According to GW (G₀W₀@r2SCAN), Ba2SiTe4 [P21/m] has a theoretical E_g of 2.3 eV.

At the r²SCAN level, La2Ni4GaAl [P-3m1] shows a single-crystal elastic constant C11 of 167 GPa, a single-crystal elastic constant C12 of 70.4 GPa, a single-crystal elastic constant C13 of 55.5 GPa, a single-crystal elastic constant C33 of 121 GPa, a single-crystal elastic constant C44 of 21.8 GPa and a single-crystal elastic constant C14 of 1.1 GPa.

According to r²SCAN, CaMg5Au6 [No. 10] (remark: metallic, and in good metals electrons carry most of the heat) has a bulk/shear modulus ratio of 2.98, a speed of longitudinal sound waves of 3.44 km/s, a v_t of 1.66 km/s, a mean sound speed of 1.86 km/s, a Debye temperature (Θ_D) of 210 K and a κ_ph,min of 0.54 W/(m K).

According to r²SCAN, Pd5AuSb [No. 123] has a mean atomic volume of 17 Å3/atom.

At the r2SCAN+rVV10 level, C10H16O4S2 [No. 2] shows a K_0 of 16 GPa.

According to r²SCAN, V5Ru6In [No. 71] has a heat of formation of -0.3 eV/atom.

According to r2SCAN+rVV10, CsUH2Br8 [No. 2] has a total magnetic moment per atom of 0.0 μB/atom.

At the r²SCAN level, NbWMo4 [Cmmm] shows a real part ε_1 of the complex permittivity for 633 nm light of -1.4 and an ε″(633 nm) of 28.

According to r2SCAN+rVV10 shifted to the HSE06 gap, CaPbCdCl6 [No. 163] has a photon energy at which the direct absorption coefficient reaches 1 μm⁻¹ of 4.86 eV, a theoretical energy difference ΔE (absorption onset minus band gap) of 0.15 eV, a photon energy at which the direct absorption coefficient reaches 10 μm⁻¹ of 4.95 eV, a direct-transition absorption coefficient α(589 nm) of 0.00 per μm and an ideal solar cell efficiency for a 0.5 μm thick absorber with direct absorption only of 0.0 %.

At the r²SCAN level, LaPt2Ga2 [No. 139] shows an absorption cross section per particle volume (C_abs/V) for a small sphere immersed in water, 400 to 700 nm of 27 μm²/μm³ and an absorption cross section per particle volume (C_abs/V) for a small sphere immersed in water, 700 to 1350 nm of 4.8 μm²/μm³.

At the r²SCAN level, Mg16RhAl12 [No. 160] shows a ρλ along the worst axis of 22.6 ×10⁻¹⁶ Ω m².

At the r2SCAN+rVV10 level, POBr3 (phosphoryl bromide) [No. 62] shows a mean atomic volume of 27 Å3/atom. Experiment gives POBr3 (Pnma) a volume of 29.13 Å³/atom (diffraction).

At the r2SCAN+rVV10 level, Tl3CrSe3 [P21/m] shows a hole effective mass along a of 0.19 m_e, a hole effective mass along the b axis of 0.31 m_e and a hole effective mass m_h* normal to the (001) plane of 29 m_e.

According to r²SCAN, Ba6RuAg [No. 163] has a site-resolved magnetic moment (Ru) of 0.06 μ_B.

According to r²SCAN, NbMnNiIr [No. 47] has a DOS at E_F with SOC of 0.60 per eV per atom and an E_coh with spin-orbit coupling of 5.50 eV/atom.

At the r²SCAN level, Sr3In2Ga4 [No. 12] shows an In 5s orbital occupancy per atom of 1.1, a normalized first moment of the occupied In 5s projected density of states about E_F of -5.82 eV, an In 5p orbital occupancy per atom of 2.5, a normalized first moment of the occupied In 5p projected density of states about E_F of -2.04 eV, a Ga 4s orbital occupancy per atom of 1.1 and a normalized first moment of the occupied Ga 4s projected density of states about E_F of -6.47 eV.

According to HSE06, C16H10CuN12 [No. 2] has a theoretical E_g^dir of 3.54 eV.

At the r²SCAN level, LaAg2Zn2 [No. 139] shows a L* of 85, an a* value of -1, a CIELAB b* of 1 and a CIELAB chroma C* of 2.

At the r²SCAN level, La6Ge2RuS14 [No. 143] shows an average QTAIM charge of La of 1.94 e, an average QTAIM charge of Ge of 1.44 e, an average QTAIM charge of Ru of 0.60 e and an average QTAIM charge of S of -1.08 e.

According to r²SCAN, Sc5Ge4 [C2/m] has a nearest-neighbour Ge–Ge distance of 2.60 Å and a minimum scandium–germanium bond distance d_min of 2.68 Å.

According to r²SCAN, Y6Pd13Al4 [No. 229] has a minimum palladium–aluminum bond distance d_min of 2.57 Å and a minimum yttrium–palladium bond distance d_min of 2.85 Å.

At the r²SCAN level, SrCu7F12 [Im-3] shows a total magnetic moment per atom of 0.1 μB/atom.

According to r2SCAN+rVV10, Tl3Ca2US6 [C2/m] has a principal EFG component V_zz at the Ca site of 0.93 ×10²¹ V/m², a Ca-site field-gradient asymmetry parameter of 0.41, an absolute value of the nuclear quadrupole coupling constant of calcium of 0.920 MHz and a highest Ca NQR frequency of 0.194 MHz.

According to r²SCAN, Ti3NbN4 [Pm-3m] has a mean atomic volume of 10 Å3/atom.